Computed values

- triclinic MgPd7Se16O40 (P-1): HSE06+D3 net magnetic moment 0.00 μB per atom
- DyPdBi (F-43m): DFT (r2SCAN) formation energy -1.07 eV per atom
- oP10-chromium tetraboride, (101) slab, no spin: r2SCAN+rVV10 surface energy 2.76 J/m²
- Bi2FeGaO6 (R3): r2SCAN+U calculated least direct gap 2.59 eV
- hexagonal SrP (P-62m): DFT (r2SCAN) density 3.46 g/cm³, energy above competing phases -26 meV/atom, cohesive energy 3.84 eV/atom
- ZrSnO3 (R-3): hybrid DFT (HSE06) calculated band gap 3.16 eV
- ilmenite-type magnesium metagermanate: HSE06 (on a learned potential's structures, which DFT didn't relax again where its forces were small, with any size correction from that potential's own relaxations, and in HSE06's lattice) migration barrier for interstitial H along the easiest path, by HSE06 0.872 eV
- tetragonal SmSF (P4/nmm): hybrid DFT (HSE06) (remark: 4f levels left out) calculated least direct gap 2.14 eV [experiment: band gap = 2.53 eV (optical absorption edge)]